According to MACE-MPA-0 (a learned potential that was trained on PBE), at its own relaxed structure and not DFT's, In2Te3 (Imm2) has a cell volume per atom of 37.2 Å³/atom. In the lab, In2Te3 (F-43m) shows a volume of 35.18 Å³/atom (diffraction).
According to r2SCAN+D3, C40 VSi2 (P6422) has a cell volume per atom of 12.3 Å³/atom. As measured, VSi2 (P6422) has a volume of 12.82 Å³/atom (diffraction).
At the r²SCAN level, 1T-titanium diselenide shows a cell volume per atom of 23.1 Å³/atom. Experiment gives it a volume of 21.80 Å³/atom (diffraction).
At the r2SCAN0 level, BaZnP2O7 (P-1) shows a cell volume per atom of 12.9 Å³/atom. In the lab, it shows a volume of 13.01 Å³/atom (diffraction).